Within DFT (PBEsol), Cu6Ir3Pt [P-6m2] is found to have a lattice parameter a of 2.650 Å, a lattice constant c of 21.25 Å, a D$_{calc}$ of 14.82 g/cc, an average nearest-neighbor distance of 2.568 Å, a shortest Cu–X distance (X in the first shell) of 2.521 Å and a longest Cu–neighbour distance in the first coordination sphere of 2.650 Å.
Within DFT (PBEsol), Li2Ca4ZnCd [R-3m] (+1.5% biaxial strain in the (0001) plane) is found to have a lattice parameter a of 5.411 Å, a lattice constant c of 25.92 Å, a D$_{calc}$ of 2.667 g/cc, an average nearest-neighbor distance of 3.223 Å, a shortest Ca–X distance (X in the first shell) of 3.165 Å and a longest Ca–neighbour distance in the first coordination sphere of 3.792 Å.
AgCuMn2Sb2 [P-4m2] (+0.75% biaxial strain in the (001) plane) was studied in DFT (PBEsol), where its lattice parameter a equals 3.977 Å, its lattice constant c equals 6.727 Å, its D$_{calc}$ equals 8.192 g/cc, its average nearest-neighbor distance equals 2.705 Å, its shortest Ag–X distance (X in the first shell) equals 2.805 Å and its longest Ag–neighbour distance in the first coordination sphere equals 2.887 Å.
InSbSe$_{3}$ [R3m, no. 160] (at 2 GPa) was studied in DFT (PBEsol), where its lattice parameter a equals 4.001 Å, its lattice constant c equals 25.43 Å, its D$_{calc}$ equals 6.690 g/cc, its average nearest-neighbor distance equals 2.756 Å, its shortest Se–X distance (X in the first shell) equals 2.717 Å and its longest Se–neighbour distance in the first coordination sphere equals 2.981 Å. Experiment gives InSbSe3 (α, orthorhombic) at ambient pressure a density of 6.07 g/cm³.
wolframite-type iron tungstate (-0.8% uniaxial strain along [001]) was studied in DFT (PBE), where its lattice parameter a equals 4.735 Å, its lattice constant b equals 5.757 Å, its lattice constant c equals 4.950 Å, its D$_{calc}$ equals 7.474 g/cc, its average nearest-neighbor distance equals 1.906 Å and its shortest O–X distance (X in the first shell) equals 1.827 Å. In the lab, FeWO4 (P2/c) shows a = 4.742, b = 5.716, c = 4.971 Å (single crystal, 300 K, single-crystal XRD, on the paper's own axes). In the lab, unstrained FeWO4 (ferberite, P2/c) shows a density of 7.51 g/cm³.
Mn$_{2}$PCl [P3m1, no. 156] (spins alternating (0001) planes) was studied in DFT (PBEsol), where its lattice parameter a equals 2.940 Å, its lattice constant c equals 7.654 Å, its D$_{calc}$ equals 5.109 g/cc and its average nearest-neighbor distance equals 2.231 Å.
GaCuSTe [I2$_{1}$2$_{1}$2$_{1}$, no. 24] (-2.4% biaxial strain in the (010) plane) was studied in DFT (PBE), where its lattice parameter a equals 5.571 Å, its lattice constant b equals 5.923 Å, its lattice constant c equals 11.15 Å, its D$_{calc}$ equals 5.287 g/cc, its average nearest-neighbor distance equals 2.408 Å and its shortest Te–X distance (X in the first shell) equals 2.582 Å.
InGaTeSe [P2/m] was studied in DFT (r2SCAN), where its lattice parameter a equals 7.172 Å, its lattice constant b equals 4.180 Å, its lattice constant c equals 10.34 Å, its D$_{calc}$ equals 6.288 g/cc, its average nearest-neighbor distance equals 2.886 Å and its β (conventional cell) equals 90.44 degrees.
Within DFT (PBE), HgSiN$_{2}$ [P3m1, no. 156] (at 7.5 GPa) is found to have a lattice parameter a of 3.072 Å, a lattice constant c of 5.901 Å, a D$_{calc}$ of 8.836 g/cc, an average nearest-neighbor distance of 1.842 Å, a shortest N–X distance (X in the first shell) of 1.626 Å and a longest N–neighbour distance in the first coordination sphere of 1.888 Å.
Within DFT (PBEsol), RbCsCl$_{2}$ [P-3m1, no. 164] (+1% biaxial strain in the (0001) plane) is found to have a lattice parameter a of 4.670 Å, a lattice constant c of 8.123 Å, a D$_{calc}$ of 3.131 g/cc, an average nearest-neighbor distance of 3.344 Å, a shortest Rb–X distance (X in the first shell) of 3.312 Å and a longest Rb–neighbour distance in the first coordination sphere of 3.312 Å.
Hg$_{4}$Cd$_{4}$S$_{7}$Se [Pm, no. 6] (-0.5% biaxial strain in the (001) plane) was studied in DFT (PBEsol), where its lattice parameter a equals 6.761 Å, its lattice constant b equals 4.149 Å, its lattice constant c equals 14.51 Å, its D$_{calc}$ equals 6.344 g/cc, its average nearest-neighbor distance equals 2.536 Å and its shortest Hg–X distance (X in the first shell) equals 2.528 Å.
Within PBE+U, BaCoC2O6 [C2/m] is found to have a lattice parameter a of 8.797 Å, a lattice constant b of 5.057 Å, a lattice constant c of 6.424 Å and a β (conventional cell) of 117.5 degrees.